First-principles data

LDA predicts that B2NP (space group Amm2, no. 38) has a K_0 of 170 GPa. PBEsol gives gallium monophosphide (GaP) (+1% biaxial strain parallel to (001)) a K_0 of 81 GPa. Experimentally, unstrained GaP (zinc blende, F-43m) has a bulk modulus of 87.5 GPa (single crystal, single-crystal XRD in diamond anvil cell). PET-OMAD-S (machine-learned potential) predicts that LuHgSn (space group F-43m) has a K_0 of 64 GPa. PET-OMAD-S (machine-learned potential) gives titanium(II) oxide (TiO) (space group P6_3/mmc, no. 194) a K_0 of 235 GPa. PBEsol predicts that cesium lanthanum sulfide (CsLaS2) (space group R-3m, no. 166) has a K_0 of 41 GPa. PBEsol predicts that cubic potassium zinc trifluoride has a K_0 of 82 GPa. When KZnF3 (Pm-3m) is measured, the bulk modulus is 77.6 GPa (from measured elastic constants). PET-OMAD-S (machine-learned potential) predicts that ordered Al0.5Ga0.5Sb (space group P-4m2, no. 115) has a K_0 of 48 GPa. PET-OMAD-S (machine-learned potential) gives strontium nitride hydride (Sr2NH) (space group R-3m, no. 166) a K_0 of 45 GPa. PBEsol gives TaWTiRu (space group F-43m) (on the lattice of TaWMoRu) a K_0 of 238 GPa. PBEsol gives BaAlSiH (space group P3m1) a K_0 of 53 GPa. PBEsol predicts that BeMoO4 (space group F-43m) has a K_0 of 85 GPa. LDA predicts that B2 ScRu (space group Pm-3m, no. 221) has a K_0 of 172 GPa. PBEsol gives rock-salt SrO (space group Fm-3m) a K_0 of 94 GPa. In experiments on it, the bulk modulus is 91 GPa (halite, 298 K, isothermal). PET-OMAD-S (machine-learned potential) gives θ-Al2Cu (space group I4/mcm, no. 140) (at 3 gigapascals) a K_0 of 116 GPa. When Al2Cu (I4/mcm) at ambient pressure is measured, the bulk modulus is 117 GPa (powder, equation of state fit). PET-OMat-S (machine-learned potential) gives B4P3N (space group P-43m, no. 215) a K_0 of 177 GPa. PBEsol predicts that beta-trilithium nitride (space group P6_3/mmc, no. 194) has a K_0 of 69 GPa.